Calculated properties

C2 Ti1 Zr1 (P2/m, no. 10) by optB86b-vdW -> volume 12.0 Å³/atom
As2 Mg1 Sn1 (R3m, no. 160), uniaxial strain ε = -4.5% along [0001] by MACE-MPA-0 (machine-learned potential) -> volume 28.0 Å³/atom
B1 C2 V1 (P6₃mc, no. 186) by RPBE -> volume 9.2 Å³/atom
Cd2 K1 O3 Rb1 (R-3m, no. 166), at 3 GPa by r²SCAN -> volume 22.8 Å³/atom
Mg1 O3 Os1 (R-3, no. 148) by PET-OMat-S (machine-learned potential) -> volume 10.8 Å³/atom
O3 Pb1 Ti1 (P4mm, no. 99) by vdW-DF-cx -> volume 12.3 Å³/atom; vs experiment: volume 12.68 Å³/atom (298 K, diffraction)
Mo3 S8 Ta1 (Imm2, no. 44), uniaxial strain ε = +1% along [001] by PBE+D3(BJ) -> volume 17.7 Å³/atom
Cd1 Fe4 Mn2 Sn1 (R-3m, no. 166) by GGA-PBE -> volume 13.9 Å³/atom
Pb4 S1 Se2 Te1 (Cm, no. 8) by PET-OMat-S (machine-learned potential) -> volume 30.5 Å³/atom
Ca2 In1 N1 (Cmcm, no. 63) by GGA-PBE -> volume 22.5 Å³/atom; vs experiment: volume 22.16 Å³/atom (diffraction)
Ba4 Hf1 O12 Zr3 (Im-3m, no. 229), -1% biaxial strain parallel to (001) by PET-OMAD-S (machine-learned potential) -> volume 14.3 Å³/atom
zinc-blende SnGe by PET-MAD-S 1.6 (machine-learned potential) -> volume 29.1 Å³/atom
Ba2 O6 Sn1 Ti1 (P4/mmm, no. 123), +0.8% biaxial strain parallel to (001) by GGA-PBEsol -> volume 13.5 Å³/atom
Ti7CN6 (R-3m), -3.6% uniaxial strain along [1-100] by r²SCAN -> volume 9.4 Å³/atom
C1 O4 Si1 (C2, no. 5) by SevenNet-l3i5 (machine-learned potential) -> volume 14.0 Å³/atom
InGaAlP3 (Cm), +1.5% biaxial strain in the (100) plane by GGA-PBE -> volume 23.0 Å³/atom